Task: estimate the r2SCAN meta-GGA result for Al4Si4C7 [R-3m] (temperature: 300).
Answer: lattice thermal conductivity along [001] at room temperature obtained by solving the BTE with r2SCAN force constants 45.03 W/m·K

Task: estimate the r2SCAN meta-GGA result for Si3(BO3)4 [I-43d] (temperature: 300).
Answer: lattice thermal conductivity along [001] at room temperature obtained by solving the BTE with r2SCAN force constants 1.21 W/m·K

Q: What does r²SCAN+rVV10 give for PtSiS [P213] (temperature: 300)?
A: The lattice thermal conductivity along [001] at room temperature obtained by solving the BTE with r2SCAN force constants is 45.03 W/m·K.

Q: What does r2SCAN meta-GGA give for β-cristobalite-type germanium dioxide [I-42d] (temperature: 300)?
A: The lattice thermal conductivity along [001] at room temperature obtained by solving the BTE with r2SCAN force constants is 8.09 W/m·K.
As measured, GeO2 (P42/mnm) has a thermal conductivity of 52.9 W/(m K) (film, 1100 nm, along c, 300 K, time-domain thermoreflectance).

Task: estimate the r2SCAN meta-GGA result for RhBO3 [R-3c] (temperature: 300).
Answer: lattice thermal conductivity along [001] at room temperature obtained by solving the BTE with r2SCAN force constants 58.20 W/m·K

Q: What does r²SCAN+rVV10 give for Ba2SbBr [Fd-3m] (temperature: 300)?
A: The lattice thermal conductivity along [001] at room temperature obtained by solving the BTE with r2SCAN force constants is 0.99 W/m·K.

Task: estimate the r²SCAN+rVV10 result for Cs4Zn2SnGeTe8 [Cc] (temperature: 300).
Answer: lattice thermal conductivity along [001] at room temperature obtained by solving the BTE with r2SCAN force constants 0.18 W/m·K

Q: What does r2SCAN meta-GGA give for Cs2WSe2S2 [Pnma] (temperature: 300)?
A: The lattice thermal conductivity along [001] at room temperature obtained by solving the BTE with r2SCAN force constants is 0.22 W/m·K.

Q: What does r2SCAN meta-GGA give for thortveitite-type yttrium disilicate (temperature: 300)?
A: The lattice thermal conductivity along [001] at room temperature obtained by solving the BTE with r2SCAN force constants is 8.18 W/m·K.
As measured, it has a thermal conductivity of 6.5 W/(m K) (polycrystal, 295 K, TDTR on single grains).

Task: estimate the r2SCAN meta-GGA result for the lead gallium aluminum oxide PbGa2Al2O7 [C2/c] (temperature: 300).
Answer: lattice thermal conductivity along [001] at room temperature obtained by solving the BTE with r2SCAN force constants 5.97 W/m·K

Task: estimate the r2SCAN meta-GGA result for the zirconium tin oxide ZrSnO4 [P2/c] (temperature: 300).
Answer: lattice thermal conductivity along [001] at room temperature obtained by solving the BTE with r2SCAN force constants 13.17 W/m·K

Q: What does r²SCAN+rVV10 give for OsMo2Te4 [P-1] (temperature: 300, grain: 20)?
A: The lattice thermal conductivity along [001] at room temperature obtained by solving the BTE with r2SCAN force constants is 7.69 W/m·K.

Q: What does r2SCAN meta-GGA give for cubic magnesium silicide (temperature: 300)?
A: The lattice thermal conductivity along [001] at room temperature obtained by solving the BTE with r2SCAN force constants is 12.44 W/m·K.
When it is measured, the thermal conductivity is 7.9 W/(m K) (antifluorite, lattice part).

Task: estimate the r2SCAN meta-GGA result for zinc-blende cadmium sulfide [F-43m] (temperature: 300, grain: 50).
Answer: lattice thermal conductivity along [001] at room temperature obtained by solving the BTE with r2SCAN force constants 14.92 W/m·K and r2SCAN lattice thermal conductivity for 50 nm grains normalized to the bulk value at room temperature 32 %
As measured, CdS (greenockite, P63mc) has a thermal conductivity of 16 W/(m K) (along c).

Q: What does r2SCAN meta-GGA give for ZnGaON [R3m] (temperature: 300)?
A: The lattice thermal conductivity along [001] at room temperature obtained by solving the BTE with r2SCAN force constants is 54.56 W/m·K.

Q: What does r2SCAN meta-GGA give for MgZnAl4S8 [F-43m] (temperature: 300)?
A: The lattice thermal conductivity along [001] at room temperature obtained by solving the BTE with r2SCAN force constants is 9.73 W/m·K.

Q: What does r2SCAN meta-GGA give for SnGeTe2 [Cm] (temperature: 300)?
A: The lattice thermal conductivity along [001] at room temperature obtained by solving the BTE with r2SCAN force constants is 1.89 W/m·K.

Q: What does r2SCAN meta-GGA give for sodium lutetium fluoride (NaLuF4) [P3] (temperature: 300)?
A: The lattice thermal conductivity along [001] at room temperature obtained by solving the BTE with r2SCAN force constants is 2.62 W/m·K.

Q: What does r2SCAN meta-GGA give for Ga2SiS [I-42d] (temperature: 300)?
A: The lattice thermal conductivity along [001] at room temperature obtained by solving the BTE with r2SCAN force constants is 13.84 W/m·K.

Q: What does r2SCAN meta-GGA give for magnesium aluminate spinel [Fd-3m] (temperature: 300)?
A: The lattice thermal conductivity along [001] at room temperature obtained by solving the BTE with r2SCAN force constants is 35.82 W/m·K.
Measurements on it find a thermal conductivity of 19 W/(m K) (295 K).

Q: What does r2SCAN meta-GGA give for AlSiCN [P3m1] (temperature: 300)?
A: The lattice thermal conductivity along [001] at room temperature obtained by solving the BTE with r2SCAN force constants is 227.04 W/m·K.

Task: estimate the r²SCAN+D4 result for Al4O3(AsO4)2 [R32] (temperature: 300).
Answer: lattice thermal conductivity along [001] at room temperature obtained by solving the BTE with r2SCAN force constants 6.56 W/m·K

Q: What does r2SCAN meta-GGA give for Cs2LiAsO3 [P21/m] (temperature: 300)?
A: The lattice thermal conductivity along [001] at room temperature obtained by solving the BTE with r2SCAN force constants is 0.76 W/m·K.

Task: estimate the r2SCAN meta-GGA result for Ag2Be6GaAlO10 [P-3m1] (temperature: 300).
Answer: lattice thermal conductivity along [001] at room temperature obtained by solving the BTE with r2SCAN force constants 10.81 W/m·K

Q: What does r²SCAN+rVV10 give for the zinc beryllium selenide ZnBeSe2 [I-42d] (temperature: 300)?
A: The lattice thermal conductivity along [001] at room temperature obtained by solving the BTE with r2SCAN force constants is 18.14 W/m·K.

Q: What does r²SCAN+rVV10 give for γ′-vanadium pentoxide (temperature: 300)?
A: The lattice thermal conductivity along [001] at room temperature obtained by solving the BTE with r2SCAN force constants is 1.89 W/m·K.
Experiment gives V2O5 (Pmmn) a thermal conductivity of 4.4 W/(m K) (298 K).

Task: estimate the r2SCAN meta-GGA result for Cs5GeSbAs2 [Pnma] (temperature: 300).
Answer: lattice thermal conductivity along [001] at room temperature obtained by solving the BTE with r2SCAN force constants 0.22 W/m·K

Q: What does r2SCAN meta-GGA give for the lutetium yttrium nitride LuYN2 [R-3m] (temperature: 300)?
A: The lattice thermal conductivity along [001] at room temperature obtained by solving the BTE with r2SCAN force constants is 13.38 W/m·K.

Q: What does r2SCAN meta-GGA give for the barium hafnium oxide Ba6HfO8 [Fm-3m] (temperature: 300)?
A: The lattice thermal conductivity along [001] at room temperature obtained by solving the BTE with r2SCAN force constants is 1.84 W/m·K.

Task: estimate the r2SCAN meta-GGA result for the hafnium tin oxide HfSnO4 [Cmmm] (temperature: 300, grain: 20).
Answer: lattice thermal conductivity along [001] at room temperature obtained by solving the BTE with r2SCAN force constants 46.55 W/m·K

Task: estimate the r²SCAN+rVV10 result for the magnesium beryllium telluride MgBeTe2 [I-42d] (temperature: 300).
Answer: lattice thermal conductivity along [001] at room temperature obtained by solving the BTE with r2SCAN force constants 14.08 W/m·K

Task: estimate the r²SCAN+rVV10 result for Mg2SnS4 [P2/m] (temperature: 300).
Answer: lattice thermal conductivity along [001] at room temperature obtained by solving the BTE with r2SCAN force constants 2.11 W/m·K